AuInSe4 (space group C2/m) by DFT-PBEsol => DOS near EF (about ±0.2 eV) 0.343 states/eV per atom
AgIn (space group C2/m) by DFT (LDA) => DOS near EF (about ±0.2 eV) 0.318 states/eV per atom, avg. Fermi velocity vF 12.05 10⁵ m/s
BaLaHf2O5 (barium lanthanum hafnium oxide) (space group P4/mmm) by hybrid DFT (HSE06) => DOS near EF (about ±0.2 eV) 0.106 states/eV per atom
ordered ScTe0.5S0.5 (space group R-3m) by optB88-vdW => DOS near EF (about ±0.2 eV) 0.489 states/eV per atom, avg. Fermi velocity vF 2.681 10⁵ m/s
TiTa2CN2 (space group P3m1) by hybrid DFT (HSE06) => DOS near EF (about ±0.2 eV) 0.292 states/eV per atom, spin polarisation in the vicinity of the Fermi level 53.68 %, largest atomic spin magnetic moment 0.422 μ_B
ordered W0.375Mo0.625 (space group P4/mmm), using the W3Cr5 cell parameters by AM05+SOC => DOS near EF (about ±0.2 eV) 0.516 states/eV per atom
hexagonal Mn3Ge (space group P63/mmc), +2.4% biaxial strain in the (11-20) plane, other dimensions held by DFT (r2SCAN) => DOS near EF (about ±0.2 eV) 0.778 states/eV per atom, spin polarisation in the vicinity of the Fermi level -42.43 %, largest atomic spin magnetic moment 3.733 μ_B, strain energy 7.354 meV per atom, direction-averaged in-plane stress σip (positive for tension) 3.290 GPa; vs measured: unstrained Mn3Ge (hexagonal, breathing kagome, P63/mmc): ordered moment 2.2 μB (for Mn, 10 K, polarized neutron diffraction)
intermetallic RhAl4 (space group R-3m) by DFT-PBEsol => DOS near EF (about ±0.2 eV) 0.504 states/eV per atom
LaGa6Al (space group P4/mmm) by DFT (r2SCAN) (remark: doubtful: the k-mesh, or the interpolation on it, may be too coarse) => DOS near EF (about ±0.2 eV) 0.358 states/eV per atom
Pt2CdCu (space group P4mm), on the lattice of Pt2AuCu by rev-vdW-DF2 => DOS near EF (about ±0.2 eV) 0.509 states/eV per atom, avg. Fermi velocity vF 6.529 10⁵ m/s
intermetallic ScAu2Cd (space group Fm-3m) by rev-vdW-DF2 => DOS near EF (about ±0.2 eV) 0.530 states/eV per atom, avg. Fermi velocity vF 6.837 10⁵ m/s
intermetallic Ta3VW4 (space group P4/mmm) by vdW-DF3-opt1 => DOS near EF (about ±0.2 eV) 0.717 states/eV per atom
intermetallic In3AuBi4 (space group I-42m) by DFT-PBEsol => DOS near EF (about ±0.2 eV) 0.516 states/eV per atom, Hill shear modulus 4.23 GPa, VRH Young's modulus 12.25 GPa, C11 40.03 GPa, C12 38.58 GPa, C13 37.98 GPa
β-FeB by PBEsol+SOC => DOS near EF (about ±0.2 eV) 0.839 states/eV per atom, largest atomic spin magnetic moment 1.267 μ_B, magnitude of the largest atomic orbital magnetic moment 0.025 μ_B; vs measured: ordered moment 1.1 μB (for Fe, 4 K, magnetisation)
Co2AlGe (cobalt aluminum germanide) (space group P4/mmm), using the Co2AlSi cell parameters by hybrid DFT (HSE06) => DOS near EF (about ±0.2 eV) 0.186 states/eV per atom, spin polarisation in the vicinity of the Fermi level 23.50 %, largest atomic spin magnetic moment 0.917 μ_B
CaSrGaSi (space group Amm2) by SCAN => DOS near EF (about ±0.2 eV) 0.326 states/eV per atom